In the lab, AlN (P63mc) shows a volume of 10.43 Å³/atom (diffraction).
Task: estimate the PBE result for AlN.
Answer: volume 11 Å³ per atom

Task: estimate the LAK result for SnTiTe<sub>4</sub> [P3m1, trigonal].
Answer: density of states within about 0.2 eV of the Fermi level 0.402 states/eV per atom

Task: estimate the LDA (VWN) result for CuInTe2 [C2/m] (+1% biaxial strain in the (100) plane, other dimensions held).
Answer: density of states within about 0.2 eV of the Fermi level 0.676 states/eV per atom and mean Fermi velocity 5.680 10⁵ m/s

Q: What does SevenNet-0 (machine-learned potential) give for Sc3InN4 [Cmmm] (-2% uniaxial strain along [001])?
A: The volume is 12 Å³ per atom.

Q: What does rVV10 give for ZnPb<sub>2</sub>Cl<sub>6</sub> [I4/mmm, tetragonal]?
A: The lattice constant a is 4.844 Å, the lattice constant c is 18.71 Å, the density is 5.239 g/cm³ and the mean distance to the nearest neighbour is 2.680 Å.

Experiment gives InSb (F-43m) a shear modulus of 23 GPa (isotropic average), a Young's modulus of 61.9 GPa (zincblende, isotropic polycrystal average), a C11 of 69.18 GPa (zinc blende), a C12 of 36.5 GPa (single crystal, 298 K, adiabatic) and a C44 of 30.2 GPa (cubic ZnS structure).
Task: estimate the PET-OMat-S (machine-learned potential) result for InSb.
Answer: shear modulus (Hill average) 16.38 GPa, Young's modulus (Hill average) 42.89 GPa, elastic constant C11 50.18 GPa, elastic constant C12 31.24 GPa and elastic constant C44 23.63 GPa

Q: What does PBE give for Be<sub>3</sub>CaO<sub>4</sub> [P-62c, hexagonal] (remark: without LO-TO splitting)?
A: The top optical phonon is 1014 cm⁻¹.

Task: estimate the PBE result for CoFeCrSi [F-43m, cubic] (remark: doubtful).
Answer: calculated band gap 0.0 eV

Task: estimate the PBEsol result for RuSi<sub>2</sub> [Fm-3m, cubic] (at the lattice parameters of CoSi<sub>2</sub>).
Answer: density of states within about 0.2 eV of the Fermi level 0.576 states/eV per atom and mean Fermi velocity 6.660 10⁵ m/s

When Al0.5In0.5N (alloy, wurtzite, P63mc) is measured, the optical gap is 2.56 eV (film, sputtered on sapphire, degenerate n-type 10^20-10^21 cm-3, Burstein-Moss shifted).
Q: What does PBE give for AlInN2 [P4/mmm] (on the lattice of ScInN2)?
A: The calculated smallest direct gap is 0.963 eV.

Task: estimate the PET-OMat-S (machine-learned potential) result for IrHfSi<sub>2</sub> [Pmma, orthorhombic] (remark: without LO-TO splitting).
Answer: top optical phonon 400 cm⁻¹

Task: estimate the PET-OMat-S (machine-learned potential) result for PtIrSi<sub>2</sub> [Pmm2, orthorhombic].
Answer: shear modulus (Hill average) 57.77 GPa, Young's modulus (Hill average) 157.4 GPa, Poisson's ratio (Hill average) 0.362, longitudinal speed of sound in a polycrystal 4.572 km/s, transverse speed of sound in a polycrystal 2.123 km/s and elastic Debye temperature 292.9 K

When NbN (P63/mmc) is measured, the volume is 10.55 Å³/atom (diffraction).
Task: estimate the PET-OMAD-S (machine-learned potential) result for delta′-NbN [P63/mmc] (started as P63/mmc).
Answer: volume 10 Å³ per atom

Q: What does PBE0@PBE give for HfSSe [P3m1, trigonal]?
A: The calculated smallest direct gap is 3.189 eV.

Task: estimate the PBE result for epsilon-Fe2N-type W<sub>2</sub>C.
Answer: volume 13 Å³ per atom

Task: estimate the r2SCAN result for PbGeSiO<sub>6</sub> [P2, monoclinic].
Answer: hole mass (harmonic mean over directions) 3.008 m_e